Simulation summary

ThPa9 in P4/nmm by DFT-PBEsol -> volume per atom 24 Å3/atom
CuBe$_2$AlTe$_4$ (copper beryllium aluminum telluride) in I$\bar{4}$2m by r²SCAN+rVV10 -> volume per atom 25 Å3/atom
SrRu$_2$Ge$_2$ (strontium ruthenium germanide) in I4/mmm by DFT-r2SCAN -> volume per atom 19 Å3/atom
La-Os-Zn compound La$_2$OsZn in Fm$\bar{3}$m by r²SCAN+rVV10 -> volume per atom 24 Å3/atom
Gd2O2Se in P-3m1 by DFT-r2SCAN -> volume per atom 18 Å3/atom [experimental value: volume 17.81 Å³/atom (diffraction)]
KHoC$_2$O$_6$ in C2/c by DFT-r2SCAN -> volume per atom 13 Å3/atom
PbZrS$_3$ (lead zirconium sulfide) in Pnma by DFT-r2SCAN -> volume per atom 25 Å3/atom [experimental value: volume 23.63 Å³/atom (diffraction)]
barium hexathiohypodiphosphate in P2$_1$/c by r²SCAN+rVV10 -> volume per atom 26 Å3/atom [experimental value: volume 25.44 Å³/atom (diffraction)]
Ti5AlGe2 in Cmcm by DFT-r2SCAN -> volume per atom 16 Å3/atom
WHoSiB$_2$ in P2$_1$/m by DFT-r2SCAN -> volume per atom 13 Å3/atom
BaCI in P2$_1$/c by rev-vdW-DF2 -> volume per atom 36 Å3/atom
Ac$_2$Sn$_2$O$_7$ (actinium tin oxide) in Fd$\bar{3}$m by DFT-r2SCAN -> volume per atom 15 Å3/atom
Ba$_3$Al$_3$Si (barium aluminum silicide) in Imm2 by DFT-r2SCAN -> volume per atom 33 Å3/atom
K$_2$HgSe$_2$O$_6$ in R$\bar{3}$m by DFT-r2SCAN -> volume per atom 17 Å3/atom
BaMg$_2$BiSb (barium magnesium bismuth antimonide) in P3m1 by DFT-HSE06 -> volume per atom 33 Å3/atom
Cs$_2$ZnTi$_2$O$_6$ (cesium zinc titanium oxide) in C222$_1$ by DFT-r2SCAN -> volume per atom 19 Å3/atom
lithium scandate in I4$_1$/amd by rev-vdW-DF2 -> volume per atom 10 Å3/atom
L12 Ru$_3$Nb by DFT-PBE -> volume per atom 15 Å3/atom
K2NiF4-type rubidium tetrachlorocadmate by r²SCAN+rVV10 -> volume per atom 31 Å3/atom
ordered Rb$_{0.5}$Na$_{0.5}$MgH$_3$ in P4/mmm by DFT-r2SCAN -> volume per atom 13 Å3/atom
NaScB2O5 in P21/c by DFT-r2SCAN -> volume per atom 11 Å3/atom [experimental value: volume 11.06 Å³/atom (293 K, diffraction)]
W-Re-Os compound WRe$_2$Os$_2$ in R$\bar{3}$m by DFT-r2SCAN -> volume per atom 15 Å3/atom
Zr-Hg compound Zr$_3$Hg in Pm$\bar{3}$m by DFT-r2SCAN -> volume per atom 22 Å3/atom [experimental value: Zr3Hg (Pm-3n): volume 21.48 Å³/atom (diffraction)]
Ta$_2$Ti$_5$C$_2$N$_6$ in P$\bar{1}$ by DFT-r2SCAN -> volume per atom 10 Å3/atom